DFT results

Mn6Co6Ga3Ge (space group R-3m); r2SCAN; calculated band gap: 0.00 eV
(11-20) hexagonal CdSe surface; r²SCAN+rVV10; surface energy: 0.44 J/m²
orthorhombic CaK2I4 (space group Pbam, No. 55), temperature: 800; PET-MAD, by classical dynamics at 300 K; linear thermal expansion at 300 K in dynamics under a universal potential: 39.8 10⁻⁶/K
orthorhombic Ni4CaO6 (space group Cmcm, No. 63); r2SCAN; bulk modulus: 182 GPa
(110) monoclinic CoGeO3 surface (space group C2/c, No. 15); r2SCAN; surface energy: 0.86 J/m²
fcc Au; r2SCAN; volume: 17.5 Å³ per atom; vs experimental value: volume 16.88 Å³/atom (293 K, diffraction)
(211) orthorhombic Ga2AgTb surface (space group Pnma, No. 62); r2SCAN; surface energy: 1.12 J/m²
Mg2HgZnSe4 (space group I-42m); G0W0 from r²SCAN; calculated excess of the least direct gap over the band gap by G0W0, before the exciton: 0.00 eV
orthorhombic AlNi2Dy2 (space group Immm, No. 71); r2SCAN; density: 8.48 g/cm³; energy above competing phases: -9 meV/atom; states at Fermi level: 0.56 per eV per atom
orthorhombic SnAu2SeS2 (space group Cmc21, No. 36); DD-r²SCANH with spin-orbit coupling; calculated band gap: 2.20 eV
Co3ZnB2 (space group C2/m), (201) surface; r2SCAN; work function: 4.75 eV
monoclinic Cr2Ta2C3 (space group C2/m, No. 12); r2SCAN; density: 10.76 g/cm³; energy above competing phases: -1 meV/atom; cohesive energy: 6.93 eV/atom; states at Fermi level: 0.35 per eV per atom
(001) monoclinic TiTe3 surface (space group P21/m, No. 11); r²SCAN+rVV10; work function: 4.83 eV
ZnSn2O5 (space group Cmcm); r2SCAN; calculated band gap: 1.63 eV
CaGeTe2 (space group R-3m); r²SCAN+rVV10; mass that the first step gives off as Te: 34.7 %
Ag4Bi2O5 (space group Pnna); r2SCAN; magnetic moment: 0.00 μB per atom
cubic ZnTe (space group F-43m, No. 216); HSE06; calculated band gap: 2.32 eV; vs experimental value: band gap 2.39 eV (2 K)
B2 PtSc (space group Pm-3m, No. 221); r2SCAN; density: 11.25 g/cm³; energy above competing phases: 15 meV/atom; cohesive energy: 6.16 eV/atom; states at Fermi level: 0.54 per eV per atom
(10-11) trigonal LaNa3O3 surface (space group P-31m, No. 162); r2SCAN (remark: perhaps lowered by a distortion); surface energy: 0.26 J/m²
orthorhombic V10BaO15 (space group Cmce, No. 64); r²SCAN+U (remark: the magnetic order is undecided); magnetic moment: 0.00 μB per atom
monoclinic ScMn3Bi4O12 (space group C2, No. 5); HSE06 (remark: the magnetic order is undecided); largest atomic moment: 3.32 μB; magnetisation: 0.55 T; lead of parallel spins over the best other order: 0.0 meV per magnetic atom
tetragonal Bi4Ti5 (space group I4/m, No. 87); the RPA on formation and cohesion (on r²SCAN's orbitals) (remark: from hcp Ti); formation energy by the RPA: -0.19 eV per atom
K3Sb (space group P63/mmc); the RPA on the volume (on r²SCAN's orbitals); volume by the RPA: 42.03 Å³ per atom; vs experimental value: volume 42.02 Å³/atom (diffraction)
tetragonal OsTh3C3 (space group P4/mmm, No. 123); r2SCAN; formation energy: -0.33 eV per atom